First-principles data

calcite-type gallium borate by PBE -> conduction-band effective mass 0.57 mₑ
Al2 Nb1 Ru4 Ti1 in No. 123, superlattice, 2/2 stacking by r2SCAN (remark: doubtful: the k-mesh, or the interpolation on it, may be too coarse) -> density of states within about 0.4 eV of the Fermi energy 0.396 states/eV per atom
ordered Cd₀.₅Hg₀.₅S in No. 29, superlattice, 2/2 stacking by PBEsol -> mh* (harmonic average over directions) 0.133 mₑ
Ag1 Cl2 Na1 in No. 129, superlattice, 2/2 stacking by r2SCAN -> calculated energy gap 2.23 eV
Ge1 Si1 Ti1 Zr1 in No. 4, superlattice, 2/2 stacking by PBE -> V/N 17.0 Å3/atom
Rh (rhodium) in No. 225 by r²SCAN+rVV10 -> calculated energy gap 0.00 eV; vs expt.: band gap 0 eV (a metal, no gap)
ZrWN2 in P-6m2 by PBEsol (remark: doubtful: it includes the strain energy of another functional's geometry) -> enthalpy of formation -1.11 eV per atom
Hf2 O8 Si1 Sn1 in No. 119 by revTPSS -> calculated energy gap 3.66 eV
S1 Sb2 Se1 Te1, two-dimensional crystal, parallel-stacked bilayer, Te on top of Sb by HSE03 (remark: doubtful) -> electron affinity 5.62 eV
CdCl₂ (cadmium chloride), two-dimensional crystal, parallel-stacked bilayer, Cl on top of Cd by LDA -> interlayer binding energy of the bilayer 0.214 J/m2
As1 Mg3 P1 in No. 156, superlattice, 1/1 stacking by WC -> mh* (harmonic average over directions) 0.234 mₑ
half-Heusler MnCoSb in No. 216 by PBE -> calculated energy gap 0.00 eV
TaS2, sheet, two layers, turned 180°, S over Ta by PBE+D3(BJ) -> cell parameter a 3.306 Å, mean nearest-neighbour (NN) spacing 2.469 Å, thickness d from the bottommost to the topmost atom 9.172 Å, distance between the centres of the two layers 6.034 Å
HfSiO4 in F-43m by SevenNet-l3i5 (machine-learned potential) -> enthalpy of formation -3.07 eV per atom; vs expt.: HfSiO4 (hafnon (zircon structure), I41/amd): formation enthalpy -2050.6 kJ/mol (298 K, drop solution calorimetry)
RbKCl2 in P4/mmm, 3 + 3 superlattice by RPBE -> calculated energy gap 4.77 eV
FeB-type titanium monosilicide in No. 62 by PBEsol -> cell parameter a 6.455 Å, unit cell dimension b 3.622 Å, c-axis lattice parameter 4.963 Å, mass density 4.348 g/cm^3, mean nearest-neighbour (NN) spacing 2.468 Å, average distance between Ti and its 7 nearest neighbours 2.603 Å; vs expt.: a = 6.55, b = 3.64, c = 4.99 Å (published cell of synthetic TiSi, on the paper's own axes), density 4.21 g/cm³ (X-ray)
Al3 As2 Ga3 P2 Sb2 in No. 6, superlattice, 1/1 stacking by PBE -> conduction-band effective mass 0.16 mₑ
Bi2S3, sheet by r²SCAN+D3(BJ) -> calculated minimum vertical band gap 1.759 eV
Cu1 Rb1 S2 in No. 63 by r²SCAN+D3(BJ) (remark: doubtful: it includes the strain energy of another functional's geometry) -> enthalpy of formation -0.70 eV per atom
4H-zinc sulfide by Stillinger-Weber (force field) -> V/N 19.7 Å3/atom; vs expt.: volume 19.81 Å³/atom (4-layer polytype, diffraction)
V4C2AsP in P-3m1, 2 + 2 superlattice by PET-OMAD-S (machine-learned potential) -> enthalpy of formation -0.72 eV per atom
Cd1 Pb3 S2 Se2 in No. 166, superlattice, 4/4 stacking by PBEsol -> mass density 7.809 g/cm^3, mean nearest-neighbour (NN) spacing 2.911 Å, cell parameter a 4.161 Å, c-axis lattice parameter 81.35 Å, average distance between Se and its 6 nearest neighbours 2.981 Å, average distance between S and its 6 nearest neighbours 2.905 Å
ordered ZnS₀.₅Te₀.₅ in No. 115 by PBE -> mass density 4.897 g/cm^3, mean nearest-neighbour (NN) spacing 2.473 Å, cell parameter a 4.122 Å, c-axis lattice parameter 5.797 Å, average distance between Te and its 4 nearest neighbours 2.625 Å
Ag1 Cs1 O1 in No. 63 by r2SCAN -> mh* (harmonic average over directions) 0.723 mₑ